| crystal | symmetry | system | measured | method | V/N [Å3/atom] |
|---|---|---|---|---|---|
| C2 N2 Ta1 W3 | Cm | -0.8% uniaxial strain along [001] | - | r2SCAN | 10 |
| Na2 Te4 Ti1 Zn1 | I-4 | - | - | PET-OMat-S (machine-learned potential) | 36 |
| Cu3 Lu1 O12 V4 | Im-3 | - | - | r2SCAN | 10 |
| K4 Nb1 O12 Ta3 | Im-3m | -2% biaxial strain in the (111) plane | - | PBEsol | 12 |
| As2 Ca1 Cu6 | P4/mmm | - | - | r2SCAN | 15 |
| In5 P2 Sb3 | Immm | - | - | PBEsol | 25 |
| Co3 Fe3 Ni5 Pd1 | Pmm2 | at 4 GPa | - | EAM (force field) | 11 |
| B2 TiIr | - | at 4 GPa | TiIr (P4/mmm) at ambient pressure: volume 14.74 Å³/atom (diffraction) | r2SCAN+rVV10 | 15 |
| Bi1 In1 Pd4 Sb2 | Cm | Imm2 order | - | PET-OMat-S (machine-learned potential) | 21 |
| I2 S2 Zr1 | P-1 | - | - | rev-vdW-DF2 | 30 |
| ScTi2N3 | P-3m1 | - | - | PET-OMAD-S (machine-learned potential) | 10 |
| Ge2 Ni1 Pt1 Zr2 | R3m | - | - | PBEsol | 18 |
| S1 Se1 Zn2 | P-4m2 | - | - | Stillinger-Weber (force field) | 21 |
| Ga2SiGeO6 | P31m | at 6 GPa | - | r2SCAN | 12 |
| Cd1 Co2 In2 Mg1 Ni2 | P-4m2 | at 6 GPa | - | SevenNet-l3i5 (machine-learned potential) | 14 |
| Ag7 Cu1 | Cmmm | - | - | HISS | 17 |
| Te4 Ti3 | R-3 | +1% biaxial strain in the (0001) plane | - | PBEsol | 27 |
| D019 Ti3In | P6_3/mmc | +1% uniaxial strain along [1-100] | - | PBEsol | 17 |
| PdFeO2 | R-3m | - | - | PET-OMat-S (machine-learned potential) | 12 |
| S1 Se1 Si1 | Ima2 | - | - | r2SCAN+D3(BJ) | 26 |
| Hf2PtGe | P21/m | +1.5% biaxial strain in the (001) plane | - | HSE06 | 19 |
| La2 Ni3 Pd4 | Fmmm | - | - | r2SCAN | 17 |
| Co3 Ge1 Te2 | P6_3/mmc | - | - | r2SCAN+rVV10 | 18 |
| In2 Se1 Te1 | P-6m2 | P-6m2 order with 33% unlike pairs | - | rev-vdW-DF2 | 33 |